DFT results

formula	symmetry	system	method	result	experiment
orthorhombic NbW2(010) slab	Cmmm, no. 65	6.8 Å slab	RPBE	DOS within ~0.2 eV of EF 0.924 states/eV per atom	-
MnCoGe	P63/mmc	-	DFT-PBEsol	DOS within ~0.2 eV of EF 0.770 states/eV per atom; electron spin polarization in an energy window around EF -10.67 %; maximum spin magnetic moment on a single atom 2.498 μ_B	ordered moment 2.4 μB (hexagonal Ni2In-type, for Mn, NMR)